Calculated properties

r2SCAN meta-GGA predicts that Mg$_{2}$Ni$_{6}$BC (Fm$\bar{3}$m) has a V/N of 11 Å³/atom.

r2SCAN meta-GGA gives Rh2PtZn (I-4m2) a V/N of 14 Å³/atom.

r2SCAN meta-GGA gives Li$_{2}$SnP$_{2}$O$_{7}$ (P$\bar{1}$) a V/N of 13 Å³/atom.

r2SCAN meta-GGA predicts that AgCuOTe (P4/nmm) has a V/N of 20 Å³/atom.

r2SCAN meta-GGA gives Fr2NbTe3O12 (R-3m) a V/N of 16 Å³/atom.

r²SCAN+U predicts that BaCoNpO$_{6}$ (P312) has a V/N of 15 Å³/atom.

r2SCAN meta-GGA gives La3Ni4Zn2 (C2/m) a V/N of 19 Å³/atom.

r2SCAN meta-GGA gives YTi$_{3}$ (P6$_{3}$/mmc) a V/N of 21 Å³/atom.

r2SCAN meta-GGA predicts that Na$_{10}$CaSn$_{12}$ (I$\bar{4}$3m) has a V/N of 31 Å³/atom. Experimentally, Na10CaSn12 (I-43m) has a volume of 30.42 Å³/atom (293 K, diffraction).

r²SCAN+rVV10 gives C$_{24}$H$_{24}$Cl$_{6}$Cu$_{2}$N$_{4}$O$_{8}$ (P$\bar{1}$) a V/N of 11 Å³/atom.

r2SCAN meta-GGA gives Ir$_{2}$TaAl (P4/mmm) a V/N of 15 Å³/atom.

r2SCAN meta-GGA predicts that Mg$_{5}$Ga$_{4}$Ge (P4/mmm) has a V/N of 19 Å³/atom.